Calculated properties

InNbSe2Te2 (P-6m2)
functional: r2SCAN+D3(BJ)
mean atomic volume: 26 Å3/atom

WMo3S8 (Imm2, no. 44)
functional: PBE+D3(BJ)
mean atomic volume: 17 Å3/atom

BiSb3Se2Te4 (Cm, no. 8), +0.75% uniaxial strain along [010]
functional: rev-vdW-DF2
mean atomic volume: 32 Å3/atom

C15 ZrZn2 (Fd-3m, no. 227), -1% uniaxial strain along [001]
functional: optB88-vdW
mean atomic volume: 16 Å3/atom
experiment: unstrained ZrZn2 (Fd-3m): volume = 16.86 Å³/atom (diffraction)

SbGaNP (Pm, no. 6)
functional: MACE-MPA-0 (machine-learned potential)
mean atomic volume: 19 Å3/atom

GaInAsSb (P3m1), +1.5% biaxial strain in the (0001) plane
functional: r2SCAN
mean atomic volume: 29 Å3/atom

WRuO4 (Cmmm, no. 65)
functional: PBEsol
mean atomic volume: 11 Å3/atom

NaLaHfSnO6 (F-43m)
functional: PBE
mean atomic volume: 14 Å3/atom

orthorhombic zinc germanium nitride, -1% biaxial strain in the (100) plane
functional: PBE
mean atomic volume: 12 Å3/atom
experiment: unstrained ZnGeN2 (Pna21): volume = 11.40 Å³/atom (diffraction)

AlIn3N2As2 (Pm, no. 6)
functional: PBEsol
mean atomic volume: 19 Å3/atom

calcite-type iron carbonate, spins alternating (0001) planes
functional: PBEsol
mean atomic volume: 9 Å3/atom
experiment: FeCO3 (R-3c): volume = 9.75 Å³/atom (diffraction)

Mg2SSe (P-4m2, no. 115), -1.6% uniaxial strain along [001]
functional: PBE+D3(BJ)
mean atomic volume: 24 Å3/atom

Ti8C5 (R-3m), at 8 GPa
functional: PET-OMat-S (machine-learned potential)
mean atomic volume: 12 Å3/atom

cinnabar-type HgSe (P3121)
functional: PET-MAD-S 1.6 (machine-learned potential)
mean atomic volume: 28 Å3/atom
experiment: HgSe (F-43m): volume = 28.15 Å³/atom (diffraction)

B1 titanium carbide
functional: PET-OMAD-S (machine-learned potential)
mean atomic volume: 10 Å3/atom
experiment: volume = 10.13 Å³/atom (diffraction)

LuLaRu6Si4 (P6/mmm, no. 191), -2% biaxial strain in the (0001) plane
functional: PET-OMAD-S (machine-learned potential)
mean atomic volume: 16 Å3/atom

HfZrTi2O8 (Pm)
functional: SevenNet-0 (machine-learned potential)
mean atomic volume: 11 Å3/atom

wurtzite zinc sulphide, +1% biaxial strain in the (10-10) plane
functional: Stillinger-Weber (force field)
mean atomic volume: 20 Å3/atom
experiment: unstrained ZnS (P63mc): volume = 19.81 Å³/atom (diffraction)

EuB2Si2 (I4/mcm, no. 140)
functional: PBE+U
mean atomic volume: 18 Å3/atom

ZrTiN (Cmmm, no. 65), +2% uniaxial strain along [010]
functional: PET-OMAD-S (machine-learned potential)
mean atomic volume: 14 Å3/atom

Cr2Tl (I4/mmm, no. 139), +1.5% uniaxial strain along [001]
functional: LDA
mean atomic volume: 14 Å3/atom

Bi2Te2S (R-3m)
functional: LDA
mean atomic volume: 30 Å3/atom
experiment: volume = 32.29 Å³/atom (diffraction)

MgZnO2 (I41/amd, no. 141)
functional: r2SCAN
mean atomic volume: 10 Å3/atom

CuIn2SnO6 (P-6m2), +1% biaxial strain in the (0001) plane
functional: CHGNet 0.3.0 (machine-learned potential)
mean atomic volume: 13 Å3/atom

Ta2NbN3 (P-62m, no. 189)
functional: PET-MAD-S 1.6 (machine-learned potential)
mean atomic volume: 11 Å3/atom

In2Ga2AlP5 (R3m, no. 160), -2.4% biaxial strain in the (0001) plane
functional: r2SCAN
mean atomic volume: 22 Å3/atom

TiNiSi2 (Pmn21, no. 31)
functional: PBEsol
mean atomic volume: 13 Å3/atom

MnTe (F-43m), at 3 GPa
functional: LDA
mean atomic volume: 26 Å3/atom
experiment: MnTe (P63/mmc) at ambient pressure: volume = 25.70 Å³/atom (300 K, diffraction)

carbon (R-3, no. 148)
functional: PBE
mean atomic volume: 6 Å3/atom
experiment: C (Fd-3m): volume = 5.67 Å³/atom (293 K, diffraction)

Pb3ZrHf2O9 (P4/mmm, no. 123)
functional: PET-MAD-S 1.6 (machine-learned potential)
mean atomic volume: 14 Å3/atom

Zr2TiO6 (P-3m1)
functional: SevenNet-0 (machine-learned potential)
mean atomic volume: 11 Å3/atom

Ba2PbTi3O9 (P4/mmm, no. 123)
functional: SevenNet-0 (machine-learned potential)
mean atomic volume: 13 Å3/atom